First-principles data

When orthorhombic Sb2Se3 [Pnma] (+1% biaxial strain in the (100) plane) is calculated with PBE+D3(BJ), the cell volume per atom is 26.6 Å³ per atom. Experiment gives unstrained Sb2Se3 (Pnma) a volume of 27.09 Å³/atom (diffraction). When double perovskite Cs2AgInBr6 [Fm-3m] is calculated with DFT (PBEsol), the calculated bandgap energy is 0.00 eV. Experiment gives Cs2AgInBr6 (Fm-3m) an optical gap of 2.36 eV (powder, diffuse reflectance). When L10 TiAl (+2% uniaxial strain along [100], other dimensions held) is calculated with DFT (PBEsol), the avg. NN distance r$_{NN}$ is 2.796 Å, the shortest Al nearest-neighbour distance is 2.796 Å and the longest Al bond length in the first coordination shell is 2.852 Å. When SnSiC2 [P-4m2] is calculated with DFT-LDA, the formation energy from the elements is 0.34 eV atom⁻¹. When TiSi$_{2}$N$_{4}$ [I$\bar{4}$2d, No. 122] is calculated with DFT (PBE), the calculated E$_{g}$^dir is 2.096 eV. When rutile SnO$_{2}$ [P4$_{2}$/mnm, No. 136] (+1.5% biaxial strain in the (110) plane, other dimensions held) is calculated with PET-MAD-S 1.6+D3(BJ) (machine-learned potential) (remark: without LO-TO splitting), the highest-frequency Γ mode without LO–TO splitting is 736 cm^-1. As measured, unstrained SnO2 (rutile (cassiterite), P42/mnm) has a highest zone-centre phonon of 773 cm⁻¹ (Raman). When ordered InP$_{0.25}$Sb$_{0.75}$ [P$\bar{4}$m2, No. 115] is calculated with PET-MAD-S 1.6 (machine-learned potential) (remark: without LO-TO splitting), the highest-frequency Γ mode without LO–TO splitting is 274 cm^-1. We ran Stillinger-Weber (force field) on ordered Cd$_{0.5}$Hg$_{0.5}$S [P$\bar{4}$m2, No. 115] (-1% uniaxial strain along [110]) and found that its minimum optical phonon frequency ω$_{min}$ at the Γ point (imaginary modes negative) is 102.5 cm^-1.